Computed values

Calculations on ordered Ta0.5Nb0.5W (space group Fm-3m) with PBEsol yield a lowest optical phonon at the zone centre (negative if imaginary) of 164.2 cm⁻¹, an electron-phonon coupling constant λ of 0.292 and an electrons' mean free path at 300 K of 15.79 nm.

With GFN1-xTB (tight binding), we obtain for Pb4MgTeSe4 (space group I4/m) (lattice fixed to that of Pb4CdTeSe4) a lowest optical phonon at the zone centre (negative if imaginary) of -45.66 cm⁻¹.

With PBEsol, we obtain for Ca2MoO5 (space group C2) (at 9 GPa) a lowest optical phonon at the zone centre (negative if imaginary) of 154.2 cm⁻¹.

With SevenNet-0 (machine-learned potential), we obtain for Al4BAs5 (space group R3m) a lowest optical phonon at the zone centre (negative if imaginary) of 50.92 cm⁻¹.

With HSE06, we obtain for the Mg-Hf-Ir-Zn compound MgHfIrZn (space group F-43m) (lattice fixed to that of MgTiIrZn) a lowest optical phonon at the zone centre (negative if imaginary) of 130.5 cm⁻¹.

Calculations on Si3C (space group Imm2) (lattice fixed to that of Ge3C) with r²SCAN yield a lowest optical phonon at the zone centre (negative if imaginary) of 115.8 cm⁻¹.

With r²SCAN, we obtain for NaIn2ClBr2 (space group I4/mmm) (remark: doubtful: two programs disagree under PBEsol) a lowest optical phonon at the zone centre (negative if imaginary) of -59.99 cm⁻¹.

With PBEsol, we obtain for the rubidium potassium thallium iodide Rb2KTlI4 (space group P2/m) (+2.4% [100] uniaxial strain) a lowest optical phonon at the zone centre (negative if imaginary) of 22.28 cm⁻¹, a mean electronic relative permittivity of 3.453 and a long-wavelength refractive index (mean over directions) of 1.858.

With PBEsol, we obtain for the potassium lithium hafnium telluride K2Li2HfTe4 (space group C222) a lowest optical phonon at the zone centre (negative if imaginary) of 30.95 cm⁻¹, a mean electronic relative permittivity of 5.091 and a long-wavelength refractive index (mean over directions) of 2.256.

Calculations on rock-salt yttrium nitride (space group Fm-3m) (+3.6% shear deformation between [001] and [110]) with PBEsol yield a lowest optical phonon at the zone centre (negative if imaginary) of 177.5 cm⁻¹.

With PBEsol, we obtain for zinc oxide (space group I4/m) a lowest optical phonon at the zone centre (negative if imaginary) of 70.30 cm⁻¹, a mean lattice thermal conductivity at 300 K of 11.93 W/(m K), a lattice thermal conductivity across the c axis at 300 K of 10.33 W/(m K), a lattice thermal conductivity along the c axis at 300 K of 15.14 W/(m K) and a mean lattice thermal conductivity at 300 K with a single isotope of each element of 12.33 W/(m K). In the lab, ZnO (P63mc) shows a thermal conductivity of 60 W/(m K) (300 K) and a thermal conductivity of 54 W/(m K) (single crystal, along c, 300 K). In the lab, ZnO (wurtzite, P63mc) shows a thermal conductivity of 60 W/(m K) (in the basal plane).

With PBEsol, we obtain for InAl4P2Sb3 (space group R3m) (at 4 GPa) a lowest optical phonon at the zone centre (negative if imaginary) of 32.53 cm⁻¹.

Calculations on B3PAsSb (space group P3m1) (at 2 GPa) with PBEsol yield a lowest optical phonon at the zone centre (negative if imaginary) of 101.1 cm⁻¹, a mean lattice thermal conductivity at 300 K of 205.5 W/(m K), a lattice thermal conductivity across the c axis at 300 K of 252.1 W/(m K), a lattice thermal conductivity along the c axis at 300 K of 112.3 W/(m K) and a mean lattice thermal conductivity at 300 K with a single isotope of each element of 239.2 W/(m K).

With PBEsol, we obtain for CaYRu2Si2 (space group P4mm) a lowest optical phonon at the zone centre (negative if imaginary) of 129.8 cm⁻¹, a resistivity from phonons at 300 K (in the basal plane) of 38.05 μΩ cm, a resistivity from phonons at 300 K (along c) of 61.42 μΩ cm, an electron-phonon coupling constant λ of 0.296 and an electrons' mean free path at 300 K of 4.799 nm.

With MACE-MPA-0 (machine-learned potential), we obtain for the Y-Sc-Sn compound YScSn (space group P4/nmm) a lowest optical phonon at the zone centre (negative if imaginary) of 68.49 cm⁻¹.

With r²SCAN, we obtain for GeSe2O6 (space group P2_1/c) a lowest optical phonon at the zone centre (negative if imaginary) of 78.66 cm⁻¹, a mean electronic relative permittivity of 3.331 and a long-wavelength refractive index (mean over directions) of 1.825.